According to DD-r²SCANH with spin-orbit coupling, RhSe2Cl7 in P21/c, #14 has an energy by which the lowest direct gap exceeds the band gap with the DD-r2SCANH functional of 0.03 eV.
At the DFT-r2SCAN level, HfIrCu in Cmcm shows a formation enthalpy of -0.6 eV per atom.
According to DFT-r2SCAN, a (1 1 0)-oriented surface of Ca2NiAlO5 in Ima2, #46 (remark: on the second side of (110), next to Ni and O) has an energy of dissociatively adsorbed H2 with adjacent fragments, using the r²SCAN functional of -0.66 eV.
At the r²SCAN+rVV10 level, Bi8Se3 in R-3m, #166 shows a mean atomic volume of 32 Å3/atom.
At the the study of adsorption in HSE06 (starting from r²SCAN+rVV10's structures) level, a (0 0 1)-oriented surface of CsNaTe in P4/nmm, #129 shows a HSE06-calculated hydrogen adsorption energy ΔE_H of 1.70 eV.
According to DFT-HSE06, Ti2WO6 in P21/c, #14 has a calculated energy gap of 0.4 eV.
According to DFT-r2SCAN, Sc2O3 in R-3c, #167 has a G of 89 GPa and a Young's modulus E of 231 GPa. When Sc2O3 (Ia-3) is measured, the Young's modulus is 228 GPa (polycrystal, 99.8% dense, ultrasonic pulse-echo). When Sc2O3 (cubic, Ia-3) is measured, the shear modulus is 90 GPa (293 K).
According to DFT-r2SCAN, a (0 1 2)-oriented surface of Zr2BeSi in P21/m, #11 has an E_surf of 2.0 J/m2.